Computed values

compound & symmetry & case & observed & theory & remark & result \\
\hline
Sn3GeO8 & Immm & +1% biaxial strain in the (100) plane & - & vdW-DF-C09 & - & calculated smallest direct gap 0.636 eV \\
B1 MgSe & - & uniaxially strained by -0.75% along [110] & unstrained MgSe (zinc blende, F-43m): band gap = 4.05 eV (300 K) & GW (G0W0@PBE) & - & calculated smallest direct gap 3.628 eV \\
ordered WSe0.25Te1.75 & #156 & - & - & rev-vdW-DF2 & - & calculated smallest direct gap 0.665 eV \\
BaMg2Bi2 & #164 & - & - & DFT-LDA & - & calculated band gap 0.54 eV \\
RuNiAl2 & #123 & biaxially strained by -1% in the (001) plane & - & PET-OMat-S (machine-learned potential) & - & volume 12.7 Å³/atom \\
CaMgZn4As4 & P2/m & - & - & DFT (PBE) & - & formation energy -0.47 eV/atom \\
BaSr2Nb3O9 & P4/mmm & +1.6% biaxial strain in the (110) plane & - & DFT (PBEsol) & - & density of states within about 0.4 eV of the Fermi level 0.241 states/eV per atom; mean in-plane stress, positive in tension 4.785 GPa \\
zinc-blende CdTe & F-43m & - & bulk modulus = 42 GPa (zincblende) & PET-OMAD-S (machine-learned potential) & - & bulk modulus 41 GPa \\
LiZn & #221 & - & - & DFT (PBE) & - & density of states within about 0.2 eV of the Fermi level 0.321 states/eV per atom; mean Fermi velocity 10.92 10⁵ m/s; energy relative to the Fd-3m structure 63.25 meV/atom \\
4H-SiC & - & under 3 GPa & SiC (24-layer polytype, R3m) at ambient pressure: volume = 10.37 Å³/atom (diffraction) & Tersoff (force field) & - & volume 10.2 Å³/atom \\
ordered In0.5Sc0.5N & #156 & - & - & SevenNet-l3i5 (machine-learned potential) & - & volume 15.0 Å³/atom \\
ReVS4 & P-6m2 & - & - & PET-OMat-S (machine-learned potential) & doubtful: it includes the strain energy of another functional's geometry & formation energy -0.56 eV/atom \\
Hf2TiS5Se & - & 2D sheet, lattice parameters set to Hf2ZrS5Se values & - & DFT (PBEsol) & - & electron affinity 5.59 eV \\
ordered HgS0.5Se0.5 & #156 & - & - & SevenNet-0 (machine-learned potential) & - & volume 29.0 Å³/atom \\
GaInAsBi & #25 & - & - & PET-OMat-S (machine-learned potential) & without LO-TO splitting & highest zone-center phonon frequency 196 cm-1 \\
InGa2P3 & #8 & uniaxially strained by +2.25% along [100] & - & PET-MAD-S 1.6 (machine-learned potential) & - & volume 22.2 Å³/atom \\